Q: What does DFT-PBEsol give for orthorhombic Sc4CSeS2 (Cccm, no. 66)?
A: The bulk modulus is 107 GPa.

Task: estimate the DFT-HSE06 result for cubic stannic sulfide (SnS2) (Fd-3m, no. 227).
Answer: theoretical band gap 2.06 eV
As measured, SnS2 (P-3m1) has a band gap of 2.34 eV (indirect absorption edge at 5-300 K).

Task: estimate the DFT-PBEsol result for IrPt4Ni3 (I4/mmm).
Answer: net magnetic moment 0.25 μB/atom

Task: estimate the DFT-r2SCAN result for monoclinic Li3BiO4 (P2/c, no. 13) (remark: doubtful).
Answer: hole mass (harmonic mean over directions) 1.821 m_e

Task: estimate the DFT (LDA) result for W2Ti3Hf2N7 (R3m) (remark: doubtful: it includes the strain energy of another functional's geometry).
Answer: formation energy -1.62 eV/atom

Q: What does DFT-PBEsol give for tetragonal TiMn2Cd (P4/mmm, no. 123) (remark: doubtful)?
A: The volume is 14.4 Å³/atom.

Q: What does TASK give for orthorhombic strontium zirconium selenide (SrZrSe3) (Pnma, no. 62)?
A: The theoretical band gap is 0.99 eV.

Task: estimate the DFT (LDA) result for Rh2Cu3Pt3 (C222) (remark: doubtful: it includes the strain energy of another functional's geometry).
Answer: formation energy 0.02 eV/atom

Q: What does BEEF-vdW give for trigonal MoNbSe2Te2 (P3m1, no. 156)?
A: The density of states within about 0.2 eV of the Fermi level is 0.603 states/eV per atom.

Task: estimate the LDA+U result for Sr2NiPtO6 (P-3m1) (on the lattice of Ba2NiPtO6).
Answer: mean electron effective mass 1.39 m_e

Q: What does DFT-HSE06 give for trigonal MgZnTe2 (P3m1, no. 156)?
A: The theoretical smallest direct gap is 2.414 eV.

Task: estimate the DFT-r2SCAN result for Sc5Co4Pb (P4/mmm) (remark: doubtful).
Answer: bulk modulus 82 GPa

Q: What does PET-MAD-S 1.6 (machine-learned potential) give for Föppl-structure dilithium peroxide ((10-10) plane strained biaxially by -3%)?
A: The energy relative to the unstrained cell is 9.318 meV/atom and the mean in-plane stress, positive in tension is -6.726 GPa.

Q: What does DFT-PBEsol give for tetragonal HfFeBC (P4/nmm, no. 129) ((001) plane strained biaxially by +4.5%) (remark: not the ground state)?
A: The energy relative to the unstrained cell is 61.41 meV/atom and the mean in-plane stress, positive in tension is 18.97 GPa.

Task: estimate the DFT-HSE06 result for hexagonal Re3Se2Te4 (P-6m2, no. 187).
Answer: density of states within about 0.2 eV of the Fermi level 0.388 states/eV per atom, spin polarisation near the Fermi level 84.96 % and largest spin moment on one atom 0.976 μB

Q: What does PET-MAD-S 1.6 (machine-learned potential) give for Mg4Au3Ge (R-3m)?
A: The volume is 17.9 Å³/atom.